wurtzite CdS (space group P63mc, #186) | HSE | calculated lowest direct bandgap 2.274 eV [experiment: band gap = 2.4 eV (greenockite)]
CuAgBr2 (space group P-4m2, #115) | PBE+D3(BJ) (remark: without LO-TO splitting) | top zone-centre optical mode 156 cm-1
AlGa2ScN4 (space group P-42m, #111), +1% biaxial strain in the (001) plane | GLLB-SC | calculated band gap Eg 4.28 eV
Co3Fe5B4 (space group Cm, #8), -2.4% biaxial strain in the (010) plane | DFT-LDA (remark: doubtful) | density of states N(E) averaged over approximately EF ± 0.4 eV 1.018 states/eV per atom
YSc2GaN4 (space group R-3m), R-3m order with 20% unlike pairs | SevenNet-l3i5 (machine-learned potential) | enthalpy of formation -1.37 eV atom⁻¹
Zn2HgCdTe4 (space group Cm, #8), +1% uniaxial strain along [010] | HSE06@PBE | calculated lowest direct bandgap 1.034 eV
Bi3SbTe6, sheet, +2.4% biaxial strain in its plane | HSE | electron affinity (EA) 4.61 eV
GaNiHo (space group Pnma, #62) | GGA-PBE | unit cell dimension a 6.810 Å | unit-cell parameter b 4.270 Å | c lattice constant 7.328 Å [experiment: a = 6.811, b = 4.275, c = 7.318 Å (diffraction, on the paper's own axes)]
AlInPSb (space group P3m1, #156) | r²SCAN | unit cell dimension a 4.217 Å | c lattice constant 7.079 Å | mass density 4.486 g/cm^3 | nearest-neighbor distance averaged over all atoms 2.563 Å | shortest Al–neighbor distance in the first coordination shell 2.517 Å | longest Al bond length in the first coordination shell 2.658 Å
Mg2CuAuSi2 (space group F222, #22) | MACE-MPA-0 (machine-learned potential) | volume per atom 16.8 Å³ per atom
HgCdAsBr (space group P3m1, #156) | PBE+D3(BJ) | density of states N(E) averaged over approximately EF ± 0.2 eV 0.128 states/eV per atom
Y2Ru2O7 (space group Fd-3m) | GGA-PBEsol | density of states N(E) averaged over approximately EF ± 0.4 eV 0.641 states/eV per atom | degree of spin polarisation around EF -13.83 % | maximum spin magnetic moment on a single atom 0.266 μB [experiment: ordered moment = 1.36 μB (for Ru, roughly, by neutron scattering)]
Ge3Si3N8 (space group P31c, #159), +2% biaxial strain in the (0001) plane | MACE-MPA-0 (machine-learned potential) | volume per atom 11.9 Å³ per atom
In2F (space group P-3m1) | GGA-PBE | calculated band gap Eg 0.00 eV
ZrHfBa2O6 (space group P4/mmm, #123), -0.8% biaxial strain in the (110) plane | SCAN (remark: doubtful) | hole eff. mass (directional harmonic avg.) 1.261 m₀
InBiSeTe2, 2D form | GGA-PBE | nearest-neighbor distance averaged over all atoms 2.920 Å | z_max − z_min of the atomic positions 6.962 Å | unit cell dimension a 4.267 Å | unit-cell parameter b 7.442 Å | mean In-site bond distance (CN = 6) 2.939 Å